Simulation summary

PBEsol predicts that Zr8C4N3 [C2/m] has a volumetric mass density of 6.90 g/cm3, a decomposition energy (negative if stable) of 22 meV/atom and a density of states at the Fermi level of 0.26 per eV per atom. HSE06 predicts that α-ZnP2 [P43212] has a computed band gap of 2.13 eV. When it is measured, the band gap is 2.22 eV (roughly, an indirect gap, at 4.2 K, by optical absorption, on a single crystal). the study of adsorption in HSE06 (starting from r2SCAN's structures) predicts that CoHf<sub>2</sub>Si<sub>2</sub>(20-1) [C2/m] has an oxygen adsorption energy calculated with the HSE06 hybrid functional of -1.72 eV. r2SCAN gives Ag<sub>2</sub>GeK<sub>2</sub>S<sub>4</sub> [Fddd] a r2SCAN electronic dielectric constant of 4.78.